First-principles data

cubic perovskite barium metaplumbate
functional: DFT-r2SCAN
polycrystalline longitudinal sound velocity: 5.114 km s⁻¹
transverse elastic wave velocity in the polycrystal: 2.938 km s⁻¹
ΘD (elastic): 386.5 K
expt.: BaPbO3 (phase not stated): Debye temperature 166 K (oxygen-deficient, n-type)

Ca₂TiMnO₆ (Fm3̄m), lattice parameters set to Sr₂TiMnO₆ values
functional: SevenNet-0 (machine-learned potential)
polycrystalline longitudinal sound velocity: 7.650 km s⁻¹
transverse elastic wave velocity in the polycrystal: 4.362 km s⁻¹
ΘD (elastic): 633.8 K

vacancy-ordered double perovskite cesium hexachlorostannate
functional: MACE-MPA-0 (machine-learned potential)
polycrystalline longitudinal sound velocity: 2.319 km s⁻¹
transverse elastic wave velocity in the polycrystal: 1.375 km s⁻¹
ΘD (elastic): 139.1 K

LiMgPtSn (F4̄3m)
functional: MACE-MPA-0 (machine-learned potential)
polycrystalline longitudinal sound velocity: 3.923 km s⁻¹
transverse elastic wave velocity in the polycrystal: 2.018 km s⁻¹
ΘD (elastic): 261.2 K

Heusler TaRu₂Al, lattice parameters set to MoRu₂Al values
functional: MACE-MPA-0 (machine-learned potential)
polycrystalline longitudinal sound velocity: 6.931 km s⁻¹
transverse elastic wave velocity in the polycrystal: 3.730 km s⁻¹
ΘD (elastic): 511.0 K

cubic cesium lead chloride, P = 2 GPa
functional: PET-MAD-S 1.6+D3(BJ) (machine-learned potential)
polycrystalline longitudinal sound velocity: 3.337 km s⁻¹
transverse elastic wave velocity in the polycrystal: 1.608 km s⁻¹
ΘD (elastic): 166.8 K
expt.: CsPbCl3 (cubic perovskite, Pm-3m) at ambient pressure: longitudinal speed of sound 2.594 km/s (single crystal, 323 K, isotropic Hill average from single-crystal elastic constants, ultrasonic pulse), transverse speed of sound 1.166 km/s (single crystal, 323 K, isotropic Hill average from single-crystal elastic constants, ultrasonic pulse), Debye temperature 119 K (323 K, from elastic constants, from Hill average velocities, pulse ultrasonic elastic constants)

KSnF3 (Pm-3m)
functional: SevenNet-l3i5 (machine-learned potential)
polycrystalline longitudinal sound velocity: 4.265 km s⁻¹
transverse elastic wave velocity in the polycrystal: 2.096 km s⁻¹
ΘD (elastic): 254.5 K

rhodium aluminide (R3̄m)
functional: DFT-r2SCAN
polycrystalline longitudinal sound velocity: 6.112 km s⁻¹
transverse elastic wave velocity in the polycrystal: 3.119 km s⁻¹
ΘD (elastic): 432.9 K

cubic perovskite magnesium metastannate
functional: CHGNet 0.3.0 (machine-learned potential)
polycrystalline longitudinal sound velocity: 7.419 km s⁻¹
transverse elastic wave velocity in the polycrystal: 3.258 km s⁻¹
ΘD (elastic): 464.8 K

Ni4TiPbO8 (F-43m)
functional: MACE-MPA-0 (machine-learned potential)
remark: not the ground state
polycrystalline longitudinal sound velocity: 5.684 km s⁻¹
transverse elastic wave velocity in the polycrystal: 2.936 km s⁻¹
ΘD (elastic): 435.6 K

Sr₂PbHfO₆ (Fm3̄m)
functional: SevenNet-l3i5 (machine-learned potential)
polycrystalline longitudinal sound velocity: 5.494 km s⁻¹
transverse elastic wave velocity in the polycrystal: 3.014 km s⁻¹
ΘD (elastic): 406.5 K

vacancy-ordered double perovskite cesium tellurium iodide
functional: MACE-MPA-0+D3(BJ) (machine-learned potential)
polycrystalline longitudinal sound velocity: 2.111 km s⁻¹
transverse elastic wave velocity in the polycrystal: 1.132 km s⁻¹
ΘD (elastic): 105.6 K

rock-salt lanthanum phosphide
functional: DFT-PBE
polycrystalline longitudinal sound velocity: 5.174 km s⁻¹
transverse elastic wave velocity in the polycrystal: 3.018 km s⁻¹
ΘD (elastic): 328.8 K

C15 ZrFe2 (Fd-3m)
functional: EAM (force field)
polycrystalline longitudinal sound velocity: 6.481 km s⁻¹
transverse elastic wave velocity in the polycrystal: 3.521 km s⁻¹
ΘD (elastic): 489.1 K
expt.: longitudinal speed of sound 5.674 km/s (polycrystal, 99.1% dense, ultrasonic), transverse speed of sound 3.142 km/s (polycrystal, 99.1% dense, ultrasonic), Debye temperature 432 K (polycrystal, from elastic constants, from sound velocities)

BaPbSO₆ (F4̄3m)
functional: MACE-MPA-0 (machine-learned potential)
polycrystalline longitudinal sound velocity: 3.124 km s⁻¹
transverse elastic wave velocity in the polycrystal: 1.652 km s⁻¹
ΘD (elastic): 214.8 K

Mo₄AlSe₈ (F4̄3m)
functional: MACE-MPA-0 (machine-learned potential)
polycrystalline longitudinal sound velocity: 4.530 km s⁻¹
transverse elastic wave velocity in the polycrystal: 2.387 km s⁻¹
ΘD (elastic): 288.8 K

NbSTe (F4̄3m)
functional: PET-OMat-S (machine-learned potential)
remark: doubtful: the cell is unstable against strain in DFT
polycrystalline longitudinal sound velocity: 3.553 km s⁻¹
transverse elastic wave velocity in the polycrystal: 1.650 km s⁻¹
ΘD (elastic): 189.5 K

B1 hafnium nitride
functional: PET-MAD-S 1.6 (machine-learned potential)
polycrystalline longitudinal sound velocity: 5.426 km s⁻¹
transverse elastic wave velocity in the polycrystal: 3.076 km s⁻¹
ΘD (elastic): 449.6 K
expt.: Debye temperature 291 K (NaCl type, 298 K, diffraction, X-ray Debye-Waller factors)

Lu₄Bi₃P (Pm3̄m)
functional: PET-MAD-S 1.6 (machine-learned potential)
polycrystalline longitudinal sound velocity: 3.313 km s⁻¹
transverse elastic wave velocity in the polycrystal: 1.922 km s⁻¹
ΘD (elastic): 211.4 K

In2Ga2P2SbAs (Cm)
functional: PET-MAD-S 1.6 (machine-learned potential)
polycrystalline longitudinal sound velocity: 4.512 km s⁻¹
transverse elastic wave velocity in the polycrystal: 2.534 km s⁻¹
ΘD (elastic): 284.8 K

Pd₃Fe (Pm3̄m), lattice parameters set to Co₃Fe values
functional: EAM (force field)
polycrystalline longitudinal sound velocity: 6.588 km s⁻¹
transverse elastic wave velocity in the polycrystal: 2.622 km s⁻¹
ΘD (elastic): 394.6 K

vanadium nitride (Fm3̄m)
functional: MACE-MPA-0 (machine-learned potential)
polycrystalline longitudinal sound velocity: 8.060 km s⁻¹
transverse elastic wave velocity in the polycrystal: 3.832 km s⁻¹
ΘD (elastic): 630.8 K
expt.: Debye temperature 420 K (B1, calorimetric, computed per mole of metal atoms only, low-temperature specific heat)

BaCaTi2O6 (Fm-3m)
functional: MACE-MPA-0 (machine-learned potential)
polycrystalline longitudinal sound velocity: 8.072 km s⁻¹
transverse elastic wave velocity in the polycrystal: 4.648 km s⁻¹
ΘD (elastic): 662.7 K

mercury(II) phosphide (Pn3̄m)
functional: MACE-MPA-0 (machine-learned potential)
polycrystalline longitudinal sound velocity: 2.753 km s⁻¹
transverse elastic wave velocity in the polycrystal: 1.200 km s⁻¹
ΘD (elastic): 136.9 K

Hf3ZrN4 (Pm-3m)
functional: MACE-MPA-0 (machine-learned potential)
polycrystalline longitudinal sound velocity: 6.072 km s⁻¹
transverse elastic wave velocity in the polycrystal: 3.235 km s⁻¹
ΘD (elastic): 472.7 K

AgWO₃ (Pm3̄m)
functional: PET-MAD-S 1.6 (machine-learned potential)
polycrystalline longitudinal sound velocity: 6.133 km s⁻¹
transverse elastic wave velocity in the polycrystal: 3.025 km s⁻¹
ΘD (elastic): 444.4 K

Mg7Ti (Fm-3m)
functional: EAM (force field)
polycrystalline longitudinal sound velocity: 5.989 km s⁻¹
transverse elastic wave velocity in the polycrystal: 3.139 km s⁻¹
ΘD (elastic): 374.6 K

NaCl-type scandium monoselenide
functional: PET-OMat-S (machine-learned potential)
polycrystalline longitudinal sound velocity: 4.926 km s⁻¹
transverse elastic wave velocity in the polycrystal: 2.445 km s⁻¹
ΘD (elastic): 298.0 K

TaRu₃ (Pm3̄m)
functional: PET-MAD-S 1.6 (machine-learned potential)
polycrystalline longitudinal sound velocity: 5.000 km s⁻¹
transverse elastic wave velocity in the polycrystal: 2.419 km s⁻¹
ΘD (elastic): 331.4 K

zinc-blende CuCl (F-43m)
functional: PET-OMat-S (machine-learned potential)
polycrystalline longitudinal sound velocity: 3.951 km s⁻¹
transverse elastic wave velocity in the polycrystal: 1.539 km s⁻¹
ΘD (elastic): 192.2 K
expt.: longitudinal speed of sound 3.512 km/s (zincblende, Hill average from single-crystal stiffnesses, ultrasonic pulse), transverse speed of sound 1.456 km/s (zincblende, Hill average from single-crystal stiffnesses, ultrasonic pulse), Debye temperature 179 K

rock-salt AlP (Fm-3m)
functional: WC
polycrystalline longitudinal sound velocity: 7.631 km s⁻¹
transverse elastic wave velocity in the polycrystal: 4.076 km s⁻¹
ΘD (elastic): 537.4 K
expt.: AlP (F-43m): Debye temperature 687 K (300 K)

cubic perovskite lead hafnate
functional: DFT-PBE
polycrystalline longitudinal sound velocity: 5.270 km s⁻¹
transverse elastic wave velocity in the polycrystal: 2.927 km s⁻¹
ΘD (elastic): 399.5 K